Computed values

- Ni3Co3FeMn in #99, under uniaxial strain of +2% in the [110] direction: GGA-PBEsol lattice constant a 3.522 Å, lattice constant c 6.876 Å, density 9.030 g/cm³, mean distance to the nearest neighbour 2.445 Å, shortest distance from Ni to its first shell of neighbours 2.449 Å, longest distance from Ni to its first shell of neighbours 2.513 Å
- AgMnSi2O6 in C2/c: PBE+U lattice constant a 10.06 Å, lattice constant b 9.193 Å, lattice constant c 5.365 Å, β of the conventional cell 109.3 °
- FeCdSTe in #47: GGA-PBEsol lattice constant a 3.717 Å, lattice constant b 3.898 Å, lattice constant c 5.647 Å, density 6.656 g/cm³, mean distance to the nearest neighbour 2.693 Å
- ordered GaP0.5As0.5 in #156: LDA lattice constant a 3.876 Å, lattice constant c 19.20 Å, density 4.892 g/cm³, mean distance to the nearest neighbour 2.370 Å, shortest distance from Ga to its first shell of neighbours 2.344 Å, longest distance from Ga to its first shell of neighbours 2.435 Å
- y-Y2Si2O7: GGA-PBE lattice constant a 5.096 Å, lattice constant b 8.122 Å, lattice constant c 7.406 Å, density 3.960 g/cm³, mean distance to the nearest neighbour 1.738 Å, β of the conventional cell 108.8 °; vs experiment: a = 5.036, b = 8.065, c = 7.327 Å (single crystal, single-crystal X-ray diffraction, on the paper's own axes); Y2Si2O7 (phase not stated): density 4.06 g/cm³
- AgCuK4P2 in #12, +1% (100) biaxial strain: GGA-PBEsol lattice constant a 7.437 Å, lattice constant b 9.854 Å, lattice constant c 5.823 Å, density 3.034 g/cm³, mean distance to the nearest neighbour 2.809 Å, shortest distance from K to its first shell of neighbours 3.338 Å
- CeOTe in #156, +0.8% (11-20) biaxial strain: GGA-PBE lattice constant a 3.873 Å, lattice constant c 17.93 Å, density 6.110 g/cm³, mean distance to the nearest neighbour 2.655 Å, shortest distance from O to its first shell of neighbours 2.277 Å, longest distance from O to its first shell of neighbours 2.402 Å
- ordered Al0.5Ga0.5P0.75As0.25 in #6, under uniaxial strain of +1.6% in the [100] direction: GGA-PBEsol lattice constant a 6.497 Å, lattice constant b 3.874 Å, lattice constant c 6.704 Å, density 3.555 g/cm³, mean distance to the nearest neighbour 2.375 Å, shortest distance from Ga to its first shell of neighbours 2.369 Å
- ordered Mg0.8Cd0.2S in #119: GGA-PBEsol lattice constant a 4.029 Å, lattice constant c 28.29 Å, density 2.675 g/cm³, mean distance to the nearest neighbour 2.453 Å
- NiHfSi2 in #25, P = 10 GPa: GGA-PBEsol lattice constant a 3.678 Å, lattice constant b 12.60 Å, lattice constant c 4.698 Å, density 8.950 g/cm³, mean distance to the nearest neighbour 2.400 Å, shortest distance from Si to its first shell of neighbours 2.292 Å
- AlAg6Sb in #25, under uniaxial strain of +1% in the [010] direction: GGA-PBE lattice constant a 4.760 Å, lattice constant b 6.101 Å, lattice constant c 5.120 Å, density 8.888 g/cm³, mean distance to the nearest neighbour 2.896 Å, shortest distance from Al to its first shell of neighbours 2.880 Å
- Ni2LuB2C in #139: GGA-PBE lattice constant a 3.472 Å, lattice constant c 10.57 Å, density 8.495 g/cm³, mean distance to the nearest neighbour 1.849 Å; vs experiment: a = 3.472 Å (298 K)
- ordered LiTa0.5Nb0.5O3 in #5: GGA-PBE lattice constant a 5.099 Å, lattice constant b 9.723 Å, lattice constant c 5.146 Å, density 5.081 g/cm³, mean distance to the nearest neighbour 1.984 Å
- PbVO3 in P4mm: rev-vdW-DF2 lattice constant a 3.800 Å, lattice constant c 4.672 Å, density 7.533 g/cm³, mean distance to the nearest neighbour 1.944 Å; vs experiment: a = 3.804, c = 4.677 Å (tetragonal perovskite, neutron powder diffraction)
- InScYN3 in #12, C2/m ordering, 71% unlike pairs: r²SCAN lattice constant a 10.43 Å, lattice constant b 4.723 Å, lattice constant c 6.680 Å, density 6.187 g/cm³, mean distance to the nearest neighbour 2.293 Å, β of the conventional cell 108.6 °
- InWO3 in Pm-3m, started as Pm-3m: GGA-PBEsol lattice constant a 3.961 Å, density 9.260 g/cm³, mean distance to the nearest neighbour 2.145 Å, shortest distance from W to another atom 1.981 Å
- Nb3WSe7Te in #156, -1.5% (0001) biaxial strain: r²SCAN+D3(BJ) lattice constant a 3.389 Å, lattice constant c 26.27 Å, density 7.262 g/cm³, mean distance to the nearest neighbour 2.586 Å, shortest distance from Nb to its first shell of neighbours 2.558 Å, longest distance from Nb to its first shell of neighbours 2.775 Å
- SeBr in #41, -0.8% (010) biaxial strain: rev-vdW-DF2 lattice constant a 15.04 Å, lattice constant b 6.404 Å, lattice constant c 4.686 Å, density 4.676 g/cm³, mean distance to the nearest neighbour 2.405 Å, shortest distance from Br to its first shell of neighbours 2.468 Å; vs experiment: SeBr (Aea2): a = 14.069, b = 6.744, c = 5.309 Å (diffraction, on the paper's own axes)
- ordered GaP0.2As0.8 in #160: r²SCAN lattice constant a 3.976 Å, lattice constant c 48.69 Å, density 5.075 g/cm³, mean distance to the nearest neighbour 2.423 Å, shortest distance from Ga to its first shell of neighbours 2.364 Å, longest distance from Ga to its first shell of neighbours 2.455 Å
- Sn7Si9 in R3m, -1.5% biaxial strain in the (0001) plane: GGA-PBEsol lattice constant a 4.117 Å, lattice constant c 83.07 Å, density 4.427 g/cm³, mean distance to the nearest neighbour 2.475 Å, shortest distance from Sn to its first shell of neighbours 2.550 Å, longest distance from Sn to its first shell of neighbours 2.819 Å
- Cd3Pb3S2Se4 in #99, -1.6% (110) biaxial strain: r²SCAN lattice constant a 4.184 Å, lattice constant c 17.11 Å, density 7.423 g/cm³, mean distance to the nearest neighbour 2.750 Å, shortest distance from Pb to its first shell of neighbours 2.800 Å, strain normal to the (110) plane 0.645 %
- Os2KS6 in #227, P = 4 GPa: r²SCAN lattice constant a 11.67 Å, density 5.115 g/cm³, mean distance to the nearest neighbour 2.423 Å, shortest distance from K to its first shell of neighbours 3.342 Å, longest distance from K to its first shell of neighbours 3.342 Å, change in volume -7.058 %
- YNaC2O6 in #5, under uniaxial strain of -1.6% in the [100] direction: GGA-PBE lattice constant a 6.885 Å, lattice constant b 5.106 Å, lattice constant c 7.531 Å, density 3.111 g/cm³, mean distance to the nearest neighbour 1.505 Å, shortest distance from Na to its first shell of neighbours 2.396 Å
- K2NiF4-type SnSr2O4 in #139, +0.8% (110) biaxial strain: r²SCAN lattice constant a 4.067 Å, lattice constant c 12.76 Å, density 5.635 g/cm³, mean distance to the nearest neighbour 2.160 Å, shortest distance from Sn to its first shell of neighbours 2.033 Å, longest distance from Sn to its first shell of neighbours 2.076 Å; vs experiment: unstrained SnSr2O4 (K2MgF4 type, I4/mmm): a = 4.037, c = 12.53 Å